Ba3Ge2N2 (P21/m): calculated and measured properties

Volume: calculated: r²SCAN 26.04 Å³/atom; GGA-PBE 26.36 Å³/atom; r2SCAN+rVV10 25.58 Å³/atom | measured: 25.83 Å³/atom (diffraction)